Calculated properties

H1 K1 Sn1 (P2₁/m) / sX-LDA / theoretical smallest direct gap: 0.521 eV / direction-averaged hole mass mh (harmonic mean): 0.377 m_0
S1 Se1 W1 (Pnma), nanosheet, 2 layers / HISS / theoretical smallest direct gap: 2.208 eV / direction-averaged hole mass mh (harmonic mean): 0.917 m_0 [measured: S1 Se1 W1 (alloy, P63/mmc): optical gap = 1.77 eV (1 layer, micro-photoluminescence peak)]
(100)-oriented Cd1 K2 S4 Sn1 surface (I-4), 10.9 Å film / DFT-LDA / theoretical smallest direct gap: 1.814 eV
4H-cadmium(II) bromide, nanosheet, 1 layer / GW (G0W0 from r²SCAN) / theoretical smallest direct gap: 6.045 eV [measured: bulk CdBr2 (R-3m): band gap = 4.5 eV]
Au1 La3 S6 (P-1) / HSE / theoretical smallest direct gap: 1.843 eV
(100)-oriented F8 Si1 Zn2 surface (C2/m), 8.7 Å film / HISS / theoretical smallest direct gap: 7.673 eV
AuAsO4 (I-4), (100) surface, 9.0 Å film / HSEsol+SOC / theoretical smallest direct gap: 3.338 eV
ScAsSe (Pnma), (001) surface, 18.1 Å film / GGA-PBEsol (remark: doubtful: the gap is so narrow that the bands may be crossed or inverted) / theoretical smallest direct gap: 0.536 eV